DFT results

| Formula | Symmetry | Case | measured | Theory | Remark | Result |
|---|---|---|---|---|---|---|
| orthorhombic Ca<sub>2</sub>CdSb<sub>2</sub> | Pnma | - | volume = 29.25 Å³/atom (120 K, diffraction) | SevenNet-0 (machine-learned potential) | - | volume 29.9 Å³ per atom |
| orthorhombic O<sub>4</sub>ScW (010) | Cmmm | 10.4-Å-thick slab | - | PBEsol | - | density of states within about 0.2 eV of the Fermi level 0.483 states/eV per atom |
| MnSe | Amm2 | - | - | r²SCAN | - | lattice constant a 3.776 Å; lattice constant b 11.57 Å; lattice constant c 6.537 Å |
| monoclinic As<sub>5</sub>Ga<sub>6</sub>P | Pm | bismuth atom occupying an arsenic lattice site (Bi<sub>As</sub>) (site 3 of 5), on 1 of 10 sublattice sites | - | HSE06 | doubtful: it includes the strain energy of another functional's geometry | substitution energy 1.44 eV |
| La3RhAl3Ge2 | P31m | neutral Ge vacancy, 27-atom cell | - | r²SCAN | - | mean outward shift of the defect site's first shell of neighbours -0.020 Å; largest shift of a host atom 0.128 Å |
| Cs2NbBr2I4 | I4/mmm | neutral Cs vacancy, 36-atom cell | - | LDA | - | density of states within about 0.4 eV of the Fermi level 0.791 states/eV per atom |
| hexagonal AuGa | P6<sub>3</sub>/mmc | - | - | PBEsol | - | energy of formation -0.21 eV per atom |
| NbMnAs | P-62m | neutral Mn-on-As antisite (next to 3 Mn and 6 Nb), 27-atom cell | - | HISS | not the ground state | largest spin moment on one atom 4.079 μB |
| orthorhombic La<sub>2</sub>N<sub>2</sub>Pt | Fmmm | - | - | PBEsol | - | bulk modulus 131 GPa |
| Ti3C2Si | P63/mmc | S substituting for C, 1 in 16 | - | PBEsol | - | density of states within about 0.4 eV of the Fermi level 0.330 states/eV per atom |
| RhSbSe<sub>4</sub> | - | iodine atom occupying a selenium lattice site (I<sub>Se</sub>) (next to 1 Rh and 2 Sb) in a sheet, on 1 of 24 sublattice sites | - | WC | - | work function 4.85 eV |
| tetragonal AcCl<sub>4</sub>K | P4/mmm | - | - | PBEsol | - | elastic constant C13 13.61 GPa; elastic constant C33 37.07 GPa; elastic constant C44 8.92 GPa; Poisson's ratio (Hill average) 0.294 |